Computed values

Task: estimate the r2SCAN result for tetragonal V₃Ga (#123).
Answer: unscreened plasma energy of free electrons 2.59 eV, least unscreened plasma energy over polarisations 2.29 eV, lowest plasmon 18.66 eV, sunlight absorbed by an opaque piece 42 %, daylight through a 10 nm film 17 % and width of hyperbolic range 0.00 eV

Q: What does r2SCAN with spin–orbit coupling give for tetragonal Ca₃MgS₄ (#123)?
A: The valence split off energy is 0.090 eV, the valence spin splitting is 0.00 meV, the valence spin splitting coefficient α is 0.00 eV Å, the conduction spin splitting is 0.00 meV and the conduction spin splitting coefficient α is 0.00 eV Å.

In the lab, LaRhIn5 (P4/mmm) shows a band gap of 0 eV (a metal, no gap).
Q: What does r2SCAN give for tetragonal LaRhIn₅ (#123)?
A: The calculated band gap is 0.0 eV.

Q: What does r2SCAN with spin–orbit coupling give for monoclinic Ag₆Se₂S (#15)?
A: The r2SCAN gap with the coupling is 0.95 eV.